Computed values

Al3PAs2 [I-4m2], on the lattice of Ga3PAs2
functional: PBEsol
computed energy gap: 1.30 eV

AuAg3Sb4Te4 [P1], P1-ordered
functional: PET-OMat-S (machine-learned potential)
volume per atom: 29.3 A^3/atom

ZnSr2H6 [I4/mmm]
functional: PBEsol
ΔEf: -0.42 eV per atom

LaRuN2 [P3121]
functional: PBEsol
volume per atom: 14.7 A^3/atom

Ta5Al2C3 [R-3m], on the lattice of Ta5Ga2C3
functional: MS-PBEl
DOS near EF (about ±0.2 eV): 0.215 states/eV per atom

RuSc6Se2 [P-62m]
functional: HSE06
remark: doubtful: it includes the strain energy of another functional's geometry
ΔEf: -0.94 eV per atom

CdMg2I6 [C2/m]
functional: LDA
electron effective mass m*: 0.51 m_e

cobalt phosphoselenide [P2_13]
functional: PET-OMAD-S (machine-learned potential)
polycrystalline shear modulus in the Voigt-Reuss-Hill approximation: 108.3 GPa
Hill-averaged Young's modulus: 260.6 GPa
elastic stiffness coefficient c11: 325.2 GPa
elastic stiffness coefficient c12: 56.63 GPa
elastic stiffness coefficient c44: 93.75 GPa
VRH Poisson's ratio: 0.203

ScBiS3 [P-1]
functional: PBEsol
computed lowest direct band-gap energy E_dir: 1.474 eV

Y4AsN2Se [P2/m]
functional: r2SCAN
ΔEf: -1.84 eV per atom

Sr2YTaO6 [P21/c], at 8 GPa
functional: r2SCAN
volume per atom: 13.5 A^3/atom
observed: Sr2YTaO6 (P21/c) at ambient pressure: volume = 14.04 Å³/atom (293 K, diffraction)

AgRb5O2Te [P4/mmm]
functional: GW (G0W0@PBE)
computed lowest direct band-gap energy E_dir: 2.479 eV

Ca6SO2Br6 [P-31m]
functional: rVV10
direction-averaged hole mass mh (harmonic mean): 0.965 m_e
polycrystalline shear modulus in the Voigt-Reuss-Hill approximation: 13.11 GPa
Hill-averaged Young's modulus: 34.26 GPa
elastic stiffness coefficient c11: 66.62 GPa
elastic stiffness coefficient c12: 28.12 GPa

infinite-layer NiLaO2, under uniaxial strain of +2.4% in the [001] direction
functional: optPBE-vdW
remark: doubtful
strain energy: 4.856 meV/atom
σ_uniaxial (tensile > 0): 5.053 GPa

Ni7Fe3 [C2/m]
functional: PBEsol
degree of spin polarisation around EF: -61.40 %
polycrystalline shear modulus in the Voigt-Reuss-Hill approximation: 104.9 GPa
Hill-averaged Young's modulus: 271.5 GPa
maximum atom-resolved spin moment: 2.828 Bohr magnetons
VRH Poisson's ratio: 0.294
speed of sound (longitudinal, polycrystalline): 6.316 km/s

Al4Pt5Mg [P4/mmm]
functional: r2SCAN
lowest ω_opt(Γ) (< 0 if imaginary): 42.67 1/cm

Fe6W2SiGe3 [I4mm], +1.2% (001) biaxial strain
functional: PBEsol
DOS near EF (about ±0.4 eV): 0.666 states/eV per atom
strain energy: 4.334 meV/atom
mean in-plane normal stress in the tension-positive convention: 4.909 GPa

KSnTa2O6 [Fm-3m]
functional: r2SCAN
density ρ: 7.879 g/cc
⟨dNN⟩: 2.176 Å
a-axis length: 8.037 Å
average distance from the Sn site to its 12 nearest neighbors: 2.841 Å

AlIn3YN5 [Imm2]
functional: DD-PBE0
computed lowest direct band-gap energy E_dir: 1.395 eV

PtNi2CuCo4 [P4mm]
functional: MACE-MPA-0 (machine-learned potential)
lowest ω_opt(Γ) (< 0 if imaginary): 67.72 1/cm

ZrCo2Si2 [I4/mmm]
functional: r2SCAN
volume per atom: 13.3 A^3/atom

CuTlSe [P6_3/mmc]
functional: r2SCAN
median energy of optical transitions: 3.249 eV

Li2OsRuF12 [C2]
functional: r2SCAN
remark: doubtful: it includes the strain energy of another functional's geometry
ΔEf: -2.14 eV per atom

C3H9ClGe [P2_1/m], external pressure of 4 GPa
functional: r2SCAN+D3(BJ)
volume per atom: 8.5 A^3/atom

MnCaAsH [P4/nmm]
functional: PBEsol
orbital magnetic moment μL of the most magnetic species: 0.029 Bohr magnetons
VRH Poisson's ratio: 0.220
speed of sound (longitudinal, polycrystalline): 5.376 km/s
shear sound speed (polycrystalline): 3.220 km/s
θD from elastic constants: 433.9 K

V4IrNi3 [R-3m]
functional: MACE-MPA-0 (machine-learned potential)
remark: without LO-TO splitting
highest phonon wavenumber at q = 0 (without LO–TO splitting): 251 1/cm

CrOCl, sheet, -1% uniaxial strain in its plane, at right angles to a shortest lattice vector
functional: LAK
maximum atom-resolved spin moment: 2.910 Bohr magnetons

Ni2ZrGe3 [I4/mmm]
functional: r2SCAN
ΔEf: -0.50 eV per atom

Cu2AgI4 [P-42m], +1% (110) biaxial strain
functional: r2SCAN
volume per atom: 32.9 A^3/atom

PtHfS3Te [P3m1]
functional: LDA
volume per atom: 21.1 A^3/atom

Ga5Al3Se5S3 [P3m1], at 1.5 GPa
functional: GLLB-SC
computed lowest direct band-gap energy E_dir: 2.302 eV

Ga2NbTa2 [P4/mbm]
functional: HSE06
remark: without LO-TO splitting
highest phonon wavenumber at q = 0 (without LO–TO splitting): 309 1/cm